According to DFT-LDA, PbSiGe₂ in R3m, no. 160 (in the unit cell of SnSiGe₂) has a computed energy gap of 0.00 eV.

At the rev-vdW-DF2 level, CdCoCl₄ in C2/m, no. 12 (-1.2% isotropic strain within the (100) plane) shows a computed energy gap of 0.35 eV.

At the DFT (PBEsol) level, a sheet of CuO (+2.4% uniaxial strain in its plane, at right angles to a shortest lattice vector) shows a computed energy gap of 0.00 eV.

At the DFT (PBE) level, Bi2TaSbO8 in Cm (+1.5% biaxial strain in the (010) plane) shows a computed energy gap of 2.80 eV.

At the DFT (PBE) level, an isolated sheet of InGaSe₂ shows a computed energy gap of 1.43 eV.

At the r2SCAN meta-GGA level, hcp cadmium metal in P6₃/mmc, no. 194 (-4.5% isotropic strain within the (0001) plane) shows a computed energy gap of 0.00 eV. Measurements on unstrained Cd (P63/mmc) find a band gap of 0 eV (a metal, no gap).

At the GW (G₀W₀@PBE) level, 1T-tin(IV) selenide (uniaxial strain ε = +0.5% along [11̄00]) shows a computed energy gap of 0.71 eV. Experimentally, unstrained SnSe2 (P-3m1) has a band gap of 1.0 eV.

According to r2SCAN meta-GGA, CdHgSSe in R3m, no. 160 has a computed energy gap of 0.17 eV.

According to PBE0, Sr₂TiSnO₆ in I4/m, no. 87 has a computed energy gap of 5.22 eV.

According to PW91, Mn₂CoNiSb₂ in R3m, no. 160 (at p = 6 GPa) has a computed energy gap of 0.00 eV.

According to DFT (PBE), Ge₂Si₃ in R3̄m, no. 166 has a computed energy gap of 0.57 eV.

According to HSEsol, an isolated sheet of Nb₂S₃Se (in the unit cell of Mo₂S₃Se) has a computed energy gap of 0.00 eV.